AuGa2 (Fm-3m): theory against experiment

### Lattice constant a
| source | value | notes |
|---|---|---|
| expt. | 6.095 Å | cubic |
| B3LYP | 6.319 Å | calculated |
| DFT (r2SCAN) | 6.102 Å | calculated |
| DFT (PBE) | 6.209 Å | calculated |
| vdW-DF-cx | 6.116 Å | calculated |
| MS2 | 6.069 Å | calculated |
| hybrid DFT (HSE06) | 6.134 Å | calculated |
| DFT (PBEsol) | 6.085 Å | calculated |
| rVV10 | 6.307 Å | calculated |
| PBE0 | 6.115 Å | calculated |
| SCAN | 6.014 Å | calculated |
| DFT (LDA) | 6.021 Å | calculated |
| r²SCAN0 | 6.033 Å | calculated |
| rev-vdW-DF2 | 6.183 Å | calculated |
| HSE06+D3 | 5.999 Å | calculated |

### Melting point
| source | value | notes |
|---|---|---|
| expt. | 765 K | - |
| expt. | 764 K | - |
| expt. | 495 °C, or 768 K | liquidus temperature of 14K blue gold |
| DFT (PBEsol) | 693 K | calculated |